Simulation summary

## chalcopyrite silver thioaluminate in I-42d
DFT-r2SCAN results
temperature of fusion (T<sub>fus</sub>): 1346 K
measured: melting point 1323 K

## Mg2TiGeO6 in R3
DFT-PBE results
m<sub>e</sub>*: 1.40 m_e

## Rb<sub>2</sub>WI<sub>6</sub> in Fm-3m
DFT-PBEsol results
near-Fermi-level density of states (DOS, window half-width ≈ 0.2 eV): 1.003 states/eV per atom
G<sub>Hill</sub>: 6.33 GPa
Young's modulus (Voigt–Reuss–Hill average): 16.48 GPa
elastic stiffness coefficient c<sub>11</sub>: 18.78 GPa
elastic stiffness coefficient c<sub>12</sub>: 11.30 GPa
elastic stiffness coefficient c<sub>44</sub>: 9.01 GPa

## Mg3GeO4 in C2/m
HSE06@PBE results
calculated minimum direct energy gap: 3.072 eV

## Ga<sub>4</sub>PAsSb<sub>2</sub> in Pm, -1.2% uniaxial strain along [100]
DFT-r2SCAN results
calculated minimum direct energy gap: 0.624 eV

## In<sub>6</sub>Se<sub>5</sub>S, free-standing 2D crystal
PBE+D3(BJ) results
m<sub>e</sub>*: 0.19 m_e

## yttrium monoaluminate (YAlO<sub>3</sub>) in R-3c, +1.5% biaxial strain in the (0001) plane, other dimensions held
PW91 results
strain energy: 7.101 meV per atom
half-trace of the in-plane stress tensor (compression negative): 7.303 GPa

## epsilon-titanium(II) hydride, +1% biaxial strain in the (110) plane
DFT-PBEsol results
a-axis lattice constant: 3.167 angstrom
lattice parameter c: 4.177 angstrom
ρ<sub>calc</sub>: 3.956 g/cm³
avg. NN distance r<sub>NN</sub>: 1.897 angstrom
shortest center-to-vertex distance in the H coordination polyhedron: 1.897 angstrom
longest center-to-vertex distance in the H coordination polyhedron: 2.269 angstrom
measured: unstrained TiH2 (tetragonal, I4/mmm): density 3.9 g/cm³; unstrained TiH2 (ε, face-centred tetragonal, I4/mmm): a = 4.44 Å (face-centred tetragonal cell, cathodically formed hydride layer)

## HfCSi in Fdd2, at 1.5 GPa
PET-MAD-S 1.6 (machine-learned potential) results
average volume per atom: 13.8 Å³/atom

## Zr<sub>3</sub>Sn in Fm-3m, +3% uniaxial strain along [111]
PBE+SOC results
near-Fermi-level density of states (DOS, window half-width ≈ 0.2 eV): 1.469 states/eV per atom
mean magnitude of the group velocity on the Fermi surface: 2.129 10⁵ m/s

## zirconium orthogermanate (ZrGeO<sub>4</sub>) in I-4m2, +1.5% biaxial strain in the (110) plane
DFT-r2SCAN results
strain along the (110) plane normal: -1.655 %

## Ge<sub>2</sub>SeTe, free-standing 2D crystal
DFT (LDA) results
valence band maximum below the vacuum level: 4.48 eV

## PbSiGe2 in Pmm2
DFT-PBEsol results
near-Fermi-level density of states (DOS, window half-width ≈ 0.2 eV): 0.076 states/eV per atom

## silicon(IV) oxide (SiO<sub>2</sub>) in P1, +1% biaxial strain in the (001) plane
DFT-PBEsol results
average volume per atom: 17.5 Å³/atom
measured: unstrained SiO2 (P1): volume 14.74 Å³/atom (diffraction)

## RuZr<sub>2</sub>NbN<sub>4</sub> in Cmmm
PET-MAD-S 1.6 (machine-learned potential) results
lowest q = 0 optical phonon frequency ν<sub>opt</sub> (minus sign if imaginary): -143.2 1/cm

## PtNi<sub>3</sub> in P2/m
DFT (LDA) results
near-Fermi-level density of states (DOS, window half-width ≈ 0.2 eV): 1.561 states/eV per atom
mean magnitude of the group velocity on the Fermi surface: 2.539 10⁵ m/s
spin polarization around the Fermi energy: -53.11 %
maximum site-projected spin moment: 0.681 Bohr magnetons

## Li<sub>6</sub>CdIn<sub>5</sub> in P3m1, -2.4% biaxial strain in the (0001) plane
rSCAN results
remark: doubtful
near-Fermi-level density of states (DOS, window half-width ≈ 0.4 eV): 0.127 states/eV per atom

## NbMoN<sub>2</sub> in P-3m1, -1% uniaxial strain along [0001]
DFT-PBE results
average transverse strain: 0.251 %

## SiGe<sub>5</sub>N<sub>8</sub> in Pm, +0.75% shear strain between [010] and [001]
HSE06@PBE results
calculated minimum direct energy gap: 4.031 eV

## GaAlP<sub>2</sub> in P-4m2, +1.6% uniaxial strain along [100], other dimensions held
DFT-PBE results
lowest q = 0 optical phonon frequency ν<sub>opt</sub> (minus sign if imaginary): 124.3 1/cm
relative permittivity ε<sub>r</sub> (electronic contribution, averaged over directions): 9.430
long-wavelength index of refraction (isotropic average): 3.071

## copper difluoride (CuF<sub>2</sub>) in Pbca, -0.5% uniaxial strain along [100]
r2SCAN+D3(BJ) results
longest center-to-vertex distance in the F coordination polyhedron: 1.904 angstrom
average transverse strain: 0.219 %

## ω-hafnium metal
PBE+SOC results
remark: doubtful: it includes the strain energy of another functional's geometry
structural energy difference ΔE relative to the hcp phase: 48.95 meV per atom

## rutile SnO2 in P42/mnm
GW (G₀W₀@PBE) results
calculated minimum direct energy gap: 1.951 eV
measured: band gap 3.6 eV (0 K)

## zinc silicon nitride (ZnSiN<sub>2</sub>) in Ima2
DFT-r2SCAN results
average volume per atom: 11.8 Å³/atom

## Rb<sub>2</sub>NaBiCl<sub>6</sub> in P4/mmm, -1% biaxial strain in the (001) plane
DFT-PBE results
strain along the (001) plane normal: 0.583 %

## GeSi3 in R3m, +2% biaxial strain in the (0001) plane
GFN1-xTB (tight binding) results
remark: without LO-TO splitting
highest optical phonon frequency at Γ: 409 1/cm
measured: Si0.75Ge0.25 (diamond-type random alloy, Fd-3m): highest zone-centre phonon 502 cm⁻¹ (film, 300 K, Raman scattering)

## InGaPSb in P3m1, +2.4% biaxial strain in the (0001) plane
PBE+D3(BJ) results
average volume per atom: 28.1 Å³/atom

## SnGeO<sub>4</sub> in Cmmm, +0.75% biaxial strain in the (001) plane
HSE06@PBE results
calculated minimum direct energy gap: 2.674 eV

## Ga<sub>2</sub>AlNAs<sub>2</sub> in I-4m2
PET-OMAD-S (machine-learned potential) results
remark: without LO-TO splitting
highest optical phonon frequency at Γ: 451 1/cm

## Co<sub>3</sub>Ni in P6<sub>3</sub>/mmc
DFT-r2SCAN results
remark: doubtful: it includes the strain energy of another functional's geometry
enthalpy of formation: -0.04 eV per atom

## MgLiBi in F-43m
SevenNet-0 (machine-learned potential) results
G<sub>Hill</sub>: 6.31 GPa
Young's modulus (Voigt–Reuss–Hill average): 17.78 GPa
elastic stiffness coefficient c<sub>11</sub>: 37.69 GPa
elastic stiffness coefficient c<sub>12</sub>: 29.99 GPa
elastic stiffness coefficient c<sub>44</sub>: 8.78 GPa
ν<sub>VRH</sub>: 0.409

## In2Te3, sheet, -2% biaxial strain in its plane
PBE+D2 results
workfunction: 5.12 eV